crystal; symmetry; case; functional; remark; highest Γ-point phonon frequency [cm-1]; measured
LaRu2P2 (lanthanum ruthenium phosphide); I4/mmm, tetragonal; -; GGA-PBEsol; without LO-TO splitting; 389; -
PbGe; F-43m; on the lattice of SnGe; GGA-PBEsol; without LO-TO splitting; 206; -
B1 Ga1 P2; P3m1, trigonal; -; GGA-PBEsol; without LO-TO splitting; 708; -
breithauptite (NiSb); P63/mmc; -3% uniaxial strain along [0001]; SevenNet-l3i5 (machine-learned potential); without LO-TO splitting; 266; -
zinc-blende InP; F-43m; +1% uniaxial strain along [111]; GFN1-xTB (tight binding); without LO-TO splitting; 331; unstrained InP (zinc blende, F-43m): highest zone-centre phonon = 302 cm⁻¹ (confocal micro-Raman)
OsSi; Pm-3m; -; PET-OMAD-S (machine-learned potential); without LO-TO splitting; 257; -
PdAg2Sn; Fm-3m; -; PET-MAD-S 1.6 (machine-learned potential); without LO-TO splitting; 148; -
MoTa2C3 (molybdenum tantalum carbide); P-3m1, trigonal; -; PET-OMat-S (machine-learned potential); without LO-TO splitting; 619; -
fluorite-type PtAl2; Fm-3m; at 3 GPa; LDA; without LO-TO splitting; 313; -
TiTaCu2; P-6m2; -; GGA-PBEsol; without LO-TO splitting; 245; -
AgAl; P-3m1; -; LDA; without LO-TO splitting; 336; -
ZnTe (zinc telluride); -; at 3 GPa; GGA-PBEsol; without LO-TO splitting; 199; ZnTe (zinc blende, F-43m) at ambient pressure: highest zone-centre phonon = 177 cm⁻¹ (single crystal, 300 K, off-resonance Raman)
osarsite (OsAsS); -; -; PET-OMAD-S (machine-learned potential); without LO-TO splitting; 466; -
hcp Y; P63/mmc, hexagonal; +1.5% biaxial strain in the (0001) plane, other dimensions held; MEAM (force field); without LO-TO splitting; 133; -
zinc-blende GaAs; F-43m; +1.5% uniaxial strain along [001]; GGA-PBEsol; without LO-TO splitting; 266; unstrained GaAs (F-43m): highest zone-centre phonon = 268.2 cm⁻¹ (far-infrared ellipsometry)
NbRuPtTi intermetallic; P4mm, tetragonal; -; GGA-PBEsol; without LO-TO splitting; 296; -
full-Heusler TiNi2Sn; -; at 6 GPa; GGA-PBEsol; without LO-TO splitting; 231; -
Ge1 N1 Na1 O1; R3m, rhombohedral; -; LDA; without LO-TO splitting; 1014; -
InB3P4; P-4m2; -; PET-OMAD-S (machine-learned potential); without LO-TO splitting; 747; -
TiAg2In intermetallic; Fm-3m, cubic; -; PET-OMAD-S (machine-learned potential); without LO-TO splitting; 180; -
RuIrAgTi intermetallic; P3m1, trigonal; -; GGA-PBEsol; without LO-TO splitting; 244; -
half-Heusler LiCdAs; -; -; GGA-PBEsol; without LO-TO splitting; 271; -
SrBe2N2; I4/mcm; -; GGA-PBEsol; without LO-TO splitting; 1050; -
rhombohedral perovskite KNbO3; -; -2.25% biaxial strain in the (0001) plane; GGA-PBEsol; without LO-TO splitting; 598; unstrained KNbO3 (R3m): highest zone-centre phonon = 600 cm⁻¹ (A1(TO) frequency)
AgCuPt intermetallic; F-43m, cubic; -; r²SCAN; without LO-TO splitting; 222; -
L12 Ag3In; -; -; GGA-PBEsol; without LO-TO splitting; 157; -
WPtSi (tungsten platinum silicide); F-43m, cubic; -; r²SCAN; without LO-TO splitting; 251; -
rutile SnO2; P42/mnm; -4.5% biaxial strain in the (001) plane; GGA-PBEsol; without LO-TO splitting; 809; unstrained SnO2 (rutile, P42/mnm): highest zone-centre phonon = 782 cm⁻¹ (single crystal, B2g, Raman active)
KSnAs (potassium tin arsenide); P63mc, hexagonal; -; PET-OMAD-S (machine-learned potential); without LO-TO splitting; 209; -
NiSi3P4; I-42m; -3% biaxial strain in the (001) plane; GGA-PBEsol; without LO-TO splitting; 523; -
white tin (Sn); -; at 4.5 GPa; GFN1-xTB (tight binding); without LO-TO splitting; 223; Sn (β-Sn, I41/amd) at ambient pressure: highest zone-centre phonon = 132.5 cm⁻¹ (Γ5 mode, neutron scattering)
zinc-blende HgTe; -; at 2 GPa; GGA-PBEsol; without LO-TO splitting; 122; HgTe (zinc blende, F-43m): highest zone-centre phonon = 116 cm⁻¹ (film, 1.5 K, resonant Raman scattering)